Computed values

Task: estimate the SevenNet-0+D3(BJ) (machine-learned potential) result for ordered Mg₀.₅Zn₀.₅Ga₂O₄ (F-43m).
Answer: ΔEf -2.06 eV/atom

Task: estimate the PBEsol result for barium zirconium tin oxide (Ba₂ZrSnO₆) (Fm-3m).
Answer: cell parameter a 8.307 Å, volumetric mass density 6.727 g/cm^3 and average distance from each atom to its closest neighbor 2.246 Å

Task: estimate the HSE06@PBE result for h-BN (P63/mmc) (at 1.5 GPa).
Answer: calculated minimum direct energy gap 4.699 eV
Experimentally, BN (hexagonal (layered), P63/mmc) has a smallest direct gap of 6.42 eV (film, 300 K, photocurrent excitation spectroscopy).

Q: What does PET-OMat-S (machine-learned potential) give for ordered Sn₀.₅Ge₀.₅Se₀.₅Te₀.₅ (P4mm)?
A: The atomic volume is 29.2 Å³ per atom.